DFT results

Formula & Symmetry & System & Theory & Remark & Volume per atom [Å³/atom] & measured \\
\hline
FeRh$_2$Te$_4$ & P-1, triclinic & - & HISS & - & 22.5 & - \\
MnFeCo$_3$Ni$_2$Pd & C2/c, monoclinic & - & r2SCAN & - & 11.9 & - \\
HfFeRhTl & F-43m, cubic & - & AM05 & - & 15.9 & - \\
Nb3Ta2Mo4 & P-3m1 & - & HSE06 & - & 16.6 & - \\
ZrV$_2$N & P4/nmm, tetragonal & - & r2SCAN+SOC & - & 13.0 & - \\
CaZrSiGeO$_7$ & P1, triclinic & - & PBEsol & - & 12.9 & - \\
SnTe$_3$ & P4/nmm, tetragonal & started as P21/m & rVV10 & - & 33.7 & - \\
Ni$_3$Ge & Fm-3m, cubic & - & r2SCAN & - & 11.1 & - \\
α-LiNbWO$_6$ & - & - & r2SCAN & - & 11.3 & volume 11.29 Å³/atom (diffraction) \\
Cd$_8$SeTe$_7$ & Pmm2, orthorhombic & - & PBEsol & doubtful: two programs disagree under PBEsol & 33.1 & - \\
KCuBi$_2$O$_2$Se$_2$ & P-4m2, tetragonal & - & PBEsol & - & 19.6 & - \\
Cs2NaNbOF5 & I4mm & - & SevenNet-0 (machine-learned potential) & - & 18.2 & - \\
SO$_2$ & Aea2, orthorhombic & +1% uniaxial strain along [010] & rev-vdW-DF2 & - & 17.4 & unstrained SO2 (Aea2): volume 18.45 Å³/atom (143 K, diffraction) \\
Ba$_2$Mo$_2$NO$_5$ & P4/mmm, tetragonal & - & r2SCAN+rVV10 & - & 13.1 & - \\
NiCu3Al3 & R3m & - & HISS & - & 12.9 & - \\
La3Cu2Ge4 & C2/m & +2.4% uniaxial strain along [100] & MACE-MPA-0 (machine-learned potential) & - & 23.1 & - \\
paramelaconite (Cu$_4$O$_3$) & - & -1.6% biaxial strain in the (110) plane & PBEsol & doubtful & 11.7 & unstrained Cu4O3 (I41/amd): volume 12.09 Å³/atom (diffraction) \\
SnHg$_3$S$_4$ & Fmm2, orthorhombic & - & SevenNet-0 (machine-learned potential) & - & 28.6 & - \\
Sn$_2$Pb$_2$SeTe$_3$ & Cmmm, orthorhombic & at 1 GPa & r2SCAN & - & 31.7 & - \\
Ca$_2$Sc$_3$Se$_6$ & C2/m, monoclinic & - & MACE-MPA-0 (machine-learned potential) & - & 24.8 & - \\
TaNb$_6$WC$_4$ & P3m1, trigonal & at 2 GPa & PBEsol & - & 13.5 & - \\
FeNi$_4$Cu$_2$ & C2/m, monoclinic & - & PBEsol & - & 10.7 & - \\
MoCl$_3$ & Pm-3m, cubic & - & LDA & - & 25.7 & MoCl3 (C2/c): volume 22.32 Å³/atom (diffraction) \\
In$_2$Al$_2$STe$_3$ & P3m1, trigonal & -1% biaxial strain in the (0001) plane & MACE-MPA-0+D3(BJ) (machine-learned potential) & - & 30.5 & - \\
Pd4Ag & R-3m & -1% uniaxial strain along [11-20] & r2SCAN & - & 15.3 & - \\
HfTa$_2$NbC$_3$ & R3m, rhombohedral & - & SevenNet-l3i5 (machine-learned potential) & - & 12.8 & - \\
V$_2$Cr$_3$ & I4/mmm, tetragonal & - & PBEsol & - & 11.7 & - \\
K$_3$ScF$_6$ & I4/m, tetragonal & - & PBEsol & - & 17.2 & - \\
CaAu$_2$Se$_4$ & I4$_1$/a, tetragonal & at 1 GPa & PBEsol & - & 23.1 & - \\
BaNbAs$_2$ & P6$_3$/mmc, hexagonal & - & SevenNet-l3i5 (machine-learned potential) & - & 25.7 & - \\
ScCoTiSi$_2$ & C2/m, monoclinic & +3% biaxial strain in the (100) plane & PET-OMat-S (machine-learned potential) & - & 15.5 & - \\
MgGeO$_3$ ilmenite & - & R-3 order with 25% unlike pairs & SevenNet-0 (machine-learned potential) & - & 10.1 & MgGeO3 (R-3): volume 9.67 Å³/atom (diffraction) \\